Calculated properties

D019 Fe3Ga [No. 194], [0001] axis strained by +2%, remaining dimensions unchanged
functional: TASK
DOS near EF (about ±0.2 eV): 0.679 states/eV per atom
spin polarization around the Fermi energy: -48.72 %
maximum site-projected spin moment: 2.646 μB
measured: unstrained Fe3Ga (Fm-3m): ordered moment 2.5 μB (for Fe)

Mg5Zr3 [No. 139], -4.5% biaxial strain in (001), no Poisson relaxation
functional: LAK
DOS near EF (about ±0.2 eV): 0.801 states/eV per atom

CuSnBi [R-3m], on the lattice of NiSnBi
functional: rVV10
DOS near EF (about ±0.2 eV): 0.442 states/eV per atom

Nb3VCrN5 [No. 160]
functional: r²SCAN
DOS near EF (about ±0.2 eV): 0.432 states/eV per atom
spin polarization around the Fermi energy: 22.26 %
maximum site-projected spin moment: 2.499 μB

TaRu5Si4 [No. 123]
functional: LDA
DOS near EF (about ±0.2 eV): 0.357 states/eV per atom

IrRu [No. 164]
functional: MS-PBEl
DOS near EF (about ±0.2 eV): 0.928 states/eV per atom

NbRe2S2Se4 [No. 156]
functional: r²SCAN+rVV10
DOS near EF (about ±0.2 eV): 0.816 states/eV per atom

ScMn5 [No. 191], lattice parameters set to ScCo5 values
functional: GGA-PBEsol
DOS near EF (about ±0.2 eV): 1.701 states/eV per atom
maximum site-projected spin moment: 0.000 μB

FeCo3Al2 [P4/mmm], -0.5% uniaxial strain along [001]
functional: r²SCAN
remark: doubtful
DOS near EF (about ±0.2 eV): 1.077 states/eV per atom
spin polarization around the Fermi energy: -27.10 %
maximum site-projected spin moment: 1.214 μB

IrMgIn3 [Pm-3m]
functional: GGA-PBEsol
DOS near EF (about ±0.2 eV): 0.449 states/eV per atom

Ir2Ni2Ge3Si [Pm]
functional: WC
DOS near EF (about ±0.2 eV): 0.263 states/eV per atom

Zr2Te [No. 194], lattice parameters set to Ti2Te values
functional: r²SCAN
DOS near EF (about ±0.2 eV): 0.342 states/eV per atom
G_Hill: 51.58 GPa
Hill Young's modulus EH: 141.9 GPa
stiffness matrix element C11: 215.0 GPa
stiffness matrix element C12: 157.8 GPa
stiffness matrix element C13: 170.4 GPa

V2MoC2 [No. 36]
functional: GGA-PBEsol
DOS near EF (about ±0.2 eV): 0.568 states/eV per atom

Cu3Pd3In2SnSb [No. 6], (001)-plane biaxial strain: +1%
functional: r²SCAN
DOS near EF (about ±0.2 eV): 0.270 states/eV per atom
average in-plane normal stress (+ tensile, − compressive): 1.794 GPa

CoAu4Mg3 [I4/mmm]
functional: LDA
DOS near EF (about ±0.2 eV): 0.715 states/eV per atom
spin polarization around the Fermi energy: -58.86 %
maximum site-projected spin moment: 1.533 μB

Ru3CoNiCu5 [No. 99], at p = 8 GPa
functional: HSE06
DOS near EF (about ±0.2 eV): 0.429 states/eV per atom
spin polarization around the Fermi energy: -16.26 %
maximum site-projected spin moment: 2.111 μB